Within DFT (PBEsol), Li3In [No. 225] (at 3 GPa) is found to have an atomic volume of 16.1 Å^3/atom.

CaMg3O4 [No. 65] was studied in DFT (PBEsol), where its atomic volume equals 10.4 Å^3/atom.

InAl2Sb3 [No. 31] was studied in DFT (r2SCAN), where its formation enthalpy equals -0.24 eV per atom.

Ba2SrNa [No. 216] was studied in hybrid DFT (HSE06), where its formation enthalpy equals 0.08 eV per atom.

Mg3ZnSe4 [No. 123] was studied in SevenNet-l3i5 (machine-learned potential) (remark: without LO-TO splitting), where its highest phonon wavenumber at q = 0 (without LO–TO splitting) equals 211 cm-1.

Within DFT (PBEsol), MgSiO3 [No. 72] (+1.12% shear strain between [001] and [010]) is found to have an E_strain of 0.252 meV per atom and a shearing stress of 0.509 GPa.

MoSn3S7Se [No. 156] was studied in r2SCAN+rVV10, where its atomic volume equals 22.1 Å^3/atom.

Within hybrid DFT (HSE06), MgPb2SSe2 [P3m1] is found to have a computed minimum direct band gap of 1.201 eV.

Rh2PtCu2Al3 [No. 35] was studied in DFT (PBEsol), where its ρ(300 K) equals 17.3 uOhm cm.

Within hybrid DFT (HSE06), BaMgCu2Al2 [P-3m1] (remark: without LO-TO splitting) is found to have a highest phonon wavenumber at q = 0 (without LO–TO splitting) of 296 cm-1.

Measurements on unstrained VSi2 (P6422) find a volume of 12.82 Å³/atom (diffraction). Within r2SCAN+rVV10, VSi2 [Fddd] (-1% biaxial strain in the (100) plane) is found to have an atomic volume of 12.3 Å^3/atom.

Within DFT (r2SCAN), Cu2InSb2 [P-3m1] is found to have a ρ(300 K) of 15.3 uOhm cm.

NiLa3O [No. 221] was studied in hybrid DFT (HSE06), where its bulk modulus equals 70 GPa.

Within DFT (PBEsol), Hg2Cd3S3Te2 [No. 160] is found to have a computed band-gap energy of 0.00 eV.

In experiments on unstrained CuAlO2 (P63/mmc), the volume is 9.99 Å³/atom (diffraction). Within DFT (r2SCAN), 2H-CuAlO2 [No. 194] (-2.4% biaxial strain in the (11-20) plane) is found to have an atomic volume of 9.6 Å^3/atom.

Experimentally, unstrained CdS (P63mc) has a volume of 25.12 Å³/atom (diffraction). wurtzite CdS [No. 186] (-2% uniaxial strain along [0001]) was studied in DFT-LDA, where its atomic volume equals 24.3 Å^3/atom.

Within hybrid DFT (HSE06), Co2IrSi3 [No. 123] (remark: without LO-TO splitting) is found to have a highest phonon wavenumber at q = 0 (without LO–TO splitting) of 481 cm-1.

WMo3Se4Te4 [No. 156] was studied in DFT (r2SCAN), where its computed band-gap energy equals 0.50 eV.

ThNF [R-3m] was studied in hybrid DFT (HSE06), where its softest optical mode frequency at q = 0 (negative if unstable) equals 100.5 cm-1.

MgYScNi2 [No. 119] (on the lattice of MgYScPt2) was studied in hybrid DFT (HSE06), where its electronic density of states near the Fermi level (within about 0.2 eV) equals 0.630 states/eV per atom.

Sr3STe2 [No. 164] was studied in PET-OMat-S (machine-learned potential), where its softest optical mode frequency at q = 0 (negative if unstable) equals 63.92 cm-1.

Within DFT (r2SCAN), K2RuZnC6N6 [No. 225] is found to have a me* of 0.66 mₑ.

Within hybrid DFT (HSE06), BaMg2AuAg [Fmm2] is found to have an atomic volume of 26.4 Å^3/atom.

Within r2SCAN+rVV10, Cu3Sn [No. 194] (+3% biaxial strain in the (11-20) plane, other dimensions held) is found to have an electronic density of states near the Fermi level (within about 0.2 eV) of 0.284 states/eV per atom, an E_strain of 20.50 meV per atom and an average in-plane normal stress (+ tensile, − compressive) of 7.267 GPa.

Ag2InGaSe4 [No. 121] was studied in DFT (r2SCAN), where its formation enthalpy equals -0.52 eV per atom.

Sc2Ge2S7 [No. 12] was studied in rSCAN (remark: doubtful: it includes the strain energy of another functional's geometry), where its formation enthalpy equals -1.03 eV per atom.

AgLaZnIn2 [I4mm] was studied in AM05, where its electronic density of states near the Fermi level (within about 0.2 eV) equals 0.517 states/eV per atom.

SrLaZn3In [No. 156] was studied in MACE-MPA-0 (machine-learned potential), where its formation enthalpy equals -0.37 eV per atom.

Within PET-MAD-S 1.6+D3(BJ) (machine-learned potential), Ba6S5 [No. 12] is found to have a bulk modulus of 41 GPa.

Within DFT (r2SCAN), RhNiSi4 [No. 166] is found to have an electronic density of states near the Fermi level (within about 0.2 eV) of 0.167 states/eV per atom, a Voigt–Reuss–Hill shear modulus of 49.74 GPa, a Young's modulus E in the Hill approximation of 136.1 GPa, an elastic tensor component C11 of 243.7 GPa, an elastic tensor component C12 of 131.7 GPa and an elastic tensor component C13 of 130.3 GPa.

GaAlB3N5 [No. 160] (at 10 GPa) was studied in DFT (PBEsol), where its softest optical mode frequency at q = 0 (negative if unstable) equals 118.5 cm-1.

Within PET-MAD-S 1.6 (machine-learned potential), MgLa4Cu [No. 123] (remark: doubtful: it relaxed to a cell whose proportions differ from the given one's by over 8%) is found to have an atomic volume of 30.6 Å^3/atom.